r2SCAN+D4 predicts that CdSiTe₃ [P3̄1m, #162] has a density of 5.72 g/cm³ and a states at Fermi level of 0.761 per eV per atom.

r2SCAN gives VHgAg₃O₄ [P1, #1] a volume of 15 Å³ per atom.

r2SCAN+U predicts that H₃O₁₇Mn₇Fe [P1, #1] has a density of 4.31 g/cm³ and an energy above competing phases of 19 meV/atom.

PBEsol predicts that Pt₃TlO₆ [Cmmm, #65] has a theoretical band gap of 0.0 eV.

r2SCAN predicts that Ru2ZrSi [Fm-3m] has an energy of formation of -0.8 eV per atom.

a fit to the RPA's screening (on r2SCAN's bands) predicts that Si₁₇C₁₈ [R3, #146] has an inverse range of the screening of 1.42 Å⁻¹.

HSE06, on the structure from r2SCAN gives TaTi₆Gd₉O₂₈ [P1, #1] an electronic permittivity of 4.68.

strained cells' stresses (r2SCAN+rVV10) gives BaSrBiI [R3m] (temperature: 900, bands: hse06, carriers: electrons, doping: 19) a longitudinal modulus, as AMSET was given it of 41 GPa.

harmonic phonons in HSE06 (as a correction to r2SCAN's, with PBEsol+U's Born charges) predicts that V₂P₂O₇ [P2₁/c, #14] (element: V) has a lowest optical phonon at Γ (negative if imaginary) by HSE06 of 99 cm⁻¹, a highest phonon at Γ without the LO shift by HSE06 of 1227 cm⁻¹, a lowest phonon among the waves that double the cell (negative if imaginary) by HSE06 of 58 cm⁻¹, a most imaginary phonon (negative, or 0 if there is none) by HSE06 of 0 cm⁻¹, a top of the phonon spectrum by HSE06 of 1253 cm⁻¹ and a mean phonon frequency by HSE06 of 502 cm⁻¹.

r2SCAN+U predicts that Cs₇Cu₇O₁₆ [P1̄, #2] has a density of 4.44 g/cm³ and an energy above competing phases of 66 meV/atom.

r2SCAN+rVV10 predicts that BiAu₂Sr₄As [P4/mmm, #123] has a volume of 29 Å³ per atom.

DD-r2SCANH with spin-orbit coupling gives MoNb₂O₈ [P2₁, #4] a theoretical band gap of 4.2 eV.

r2SCAN predicts that CoGdO₃ [R3̄c, #167] has a largest atomic moment of 6.85 μB, a magnetisation of 0.00 T and a lead of parallel spins over the best other order of -24 meV per magnetic atom.

PBEsol predicts that WNb₃(211) surface [Fm3̄m, #225] has a surface energy of 3.0 J/m².

vdW-DF-cx predicts that CdI2-type stannic selenide has a volume of 26 Å³ per atom. Measurements on SnSe2 (P-3m1) find a volume of 25.74 Å³/atom (diffraction).

ensemble Monte Carlo (on r2SCAN's valleys corrected by HSE06, with an input set by hand) predicts that chalcopyrite BeSiAs2 [I-42d] (bands: hse06, direction: fastest, kelvin: 300, field: 100, length: 50, screening: 0.0192) (remark: with an input chosen by hand) has a maximum drift velocity of electrons of 1.22 10⁷ cm/s, a field at which electrons reach 90% of their maximum velocity of 62 kV/cm, a fall of the electrons' velocity between the field of its maximum and twice that field of 8 %, a drift velocity of electrons at 100 kV/cm of 1.21 10⁷ cm/s, a mean energy of electrons at 100 kV/cm of 0.134 eV and a mean velocity of electrons over their first 50 nm at 100 kV/cm of 1.26 10⁷ cm/s.

PBEsol gives NiAcGe₂Si [I4mm, #107] a resistivity at 300 K of 11 μΩ cm.

r2SCAN+D4 gives alpha-molybdenum(IV) telluride a density of 7.51 g/cm³ and an energy above competing phases of -79 meV/atom. Experiment gives it a density of 7.7 g/cm³.

r2SCAN+U gives CuWO₄ (cupric tungstate) [P2₁/c, #14] a bulk modulus of 24 GPa. When CuWO4 (triclinic cuproscheelite, P-1) is measured, the bulk modulus is 139 GPa (high-pressure powder x-ray diffraction).

r2SCAN predicts that AlCr₂B₂ MAB phase(111) surface has a work function of 4.7 eV.

HSE06, on the structure from r2SCAN gives SnSc₂O₄ [Pnma, #62] an electronic permittivity in HSE06 of 5.32.

r2SCAN gives Hf2Ni2AlAs [I-42d] a net moment of 0.0 μB per atom.

r2SCAN+U predicts that V₃Hf₂KO₁₂ [R3̄c, #167] has an energy of formation of -2.9 eV per atom.

OFR2 gives CoVAs [F4̄3m, #216] an energy of formation of -0.4 eV per atom.